First-principles data

According to r²SCAN+rVV10, orthorhombic Pb$_{4}$TeBr$_{6}$ [Imm2] has an average volume per atom of 30.8 Å^3/atom.
According to r²SCAN, orthorhombic Fe$_{2}$Nb$_{2}$GeSi [Pmc2$_{1}$] has an average volume per atom of 14.3 Å^3/atom.
At the r²SCAN+rVV10 level, orthorhombic ScLaSe$_{3}$ [Pnma] shows an average volume per atom of 25.6 Å^3/atom.
According to r²SCAN+rVV10, tetragonal NdKCl$_{4}$ [P4/nbm] has an average volume per atom of 27.0 Å^3/atom.
At the r²SCAN level, monoclinic ReCu$_{2}$Cl$_{6}$ [C2/c] shows an average volume per atom of 22.3 Å^3/atom.
According to r²SCAN, tetragonal AlCo$_{5}$ [P4/mmm] has an average volume per atom of 11.3 Å^3/atom.
At the r²SCANh level, ScIn3O6 [R-3] shows an average volume per atom of 12.7 Å^3/atom.
According to r²SCAN+U, GdMg3Mo6O15N [P3m1] has an average volume per atom of 11.6 Å^3/atom.
At the r²SCAN level, ZrO2 [Pbca] shows an average volume per atom of 13.3 Å^3/atom. In the lab, ZrO2 (P21/c) shows a volume of 11.74 Å³/atom (diffraction).
According to r²SCAN, Nb3PdPt6Au2 [Cm] has an average volume per atom of 16.0 Å^3/atom.
According to HSE, hexagonal magnesium sulfide [P6$_{3}$/mmc] has an average volume per atom of 17.6 Å^3/atom. As measured, MgS (Fm-3m) has a volume of 17.61 Å³/atom (diffraction).
At the r²SCAN+rVV10 level, monoclinic Fe$_{4}$Ba$_{7}$KS$_{16}$ [Pm] shows an average volume per atom of 25.4 Å^3/atom.
According to HSE, FeO [C2/c] has an average volume per atom of 10.2 Å^3/atom. As measured, FeO (R-3m) has a volume of 10.05 Å³/atom (10 K, diffraction).
According to optB88-vdW, LaBi6SbS12 [P21/m] has an average volume per atom of 25.4 Å^3/atom.
According to HSE, Y11AgNb3ReO28 [P1] has an average volume per atom of 13.2 Å^3/atom.
At the r²SCAN+rVV10 level, CsSiB2 [I4/mmm] shows an average volume per atom of 21.0 Å^3/atom.
At the r²SCAN level, Ca16Hf15TeO48 [P1] shows an average volume per atom of 12.8 Å^3/atom.
At the r²SCAN level, tetragonal RhCr$_{2}$O$_{6}$ [P4$_{2}$/mnm] shows an average volume per atom of 9.7 Å^3/atom.
At the r²SCAN level, orthorhombic IrAl$_{3}$La$_{2}$Ba$_{6}$O$_{15}$ [Cmc2$_{1}$] shows an average volume per atom of 15.7 Å^3/atom.
At the r²SCAN+rVV10 level, rhombohedral selenium trioxide [R-3] shows an average volume per atom of 11.5 Å^3/atom. In the lab, SeO3 (P-421c) shows a volume of 15.32 Å³/atom (diffraction).
At the r²SCAN level, cubic Ni$_{3}$MgLi$_{2}$O$_{8}$ [P4$_{3}$32] shows an average volume per atom of 9.3 Å^3/atom.
According to r²SCAN, tetragonal ZrSiN [P4/nmm] has an average volume per atom of 13.8 Å^3/atom.
At the r²SCAN+rVV10 level, monoclinic Zr$_{4}$Sc$_{5}$N$_{10}$ [C2/m] shows an average volume per atom of 12.1 Å^3/atom.
At the r²SCAN level, rhombohedral tellurium trioxide [R-3m] shows an average volume per atom of 14.4 Å^3/atom. Measurements on TeO3 (R-3c) find a volume of 11.35 Å³/atom (diffraction).